{"compound": "Ir2Cu3Al3", "space_group": "P-6m2", "method": "PBE", "cell volume per atom [Å3/atom]": 15}
{"compound": "Se", "space_group": "C2/m, #12", "system": "P = 6 GPa", "method": "PBEsol", "cell volume per atom [Å3/atom]": 20, "experimental value": "Se (P21/c) at ambient pressure: volume 29.81 Å³/atom (299 K, diffraction)"}
{"compound": "Sn4SiGe3", "space_group": "Cm", "system": "-3% biaxial strain in the (001) plane", "method": "optB88-vdW", "cell volume per atom [Å3/atom]": 29}
{"compound": "β1-NiZn", "space_group": "P4/mmm", "method": "PBEsol", "cell volume per atom [Å3/atom]": 11, "experimental value": "volume 12.19 Å³/atom (diffraction)"}
{"compound": "Ba₂PSbO₆", "space_group": "Fm3̄m, #225", "method": "PBEsol", "cell volume per atom [Å3/atom]": 13}
{"compound": "TaSiC₂", "space_group": "P6₃mc, #186", "method": "PBE", "cell volume per atom [Å3/atom]": 12}
{"compound": "CuSiO₃", "space_group": "Imm2, #44", "method": "SevenNet-0 (machine-learned potential)", "cell volume per atom [Å3/atom]": 9, "experimental value": "CuSiO3 (R-3): volume 15.50 Å³/atom (diffraction)"}
{"compound": "InNbO₂Te₂", "space_group": "P2₁, #4", "system": "uniaxial strain ∥ [001]: +2%", "method": "PBEsol", "cell volume per atom [Å3/atom]": 21}
{"compound": "emplectite (CuBiS₂)", "system": "uniaxial strain ∥ [100]: +3%", "method": "PET-OMAD-S (machine-learned potential)", "cell volume per atom [Å3/atom]": 22, "experimental value": "unstrained CuBiS2 (Pnma): volume 21.85 Å³/atom (diffraction)"}
{"compound": "Mg₂Tl₃As₃", "space_group": "P4mm, #99", "method": "MACE-MPA-0 (machine-learned potential)", "remark": "doubtful: it relaxed to a cell whose proportions differ from the given one's by over 8%", "cell volume per atom [Å3/atom]": 25}
{"compound": "4H-SiC", "system": "uniaxial strain ∥ [0001]: -3%", "method": "PET-MAD-S 1.6+D3(BJ) (machine-learned potential)", "cell volume per atom [Å3/atom]": 10, "experimental value": "unstrained SiC (R3m): volume 10.33 Å³/atom (diffraction)"}
{"compound": "B2 NiAl", "space_group": "Pm3̄m, #221", "system": "under biaxial strain of +1.6% in the (110) plane", "method": "PBE", "cell volume per atom [Å3/atom]": 12, "experimental value": "unstrained NiAl (Pm-3m): volume 11.96 Å³/atom (diffraction)"}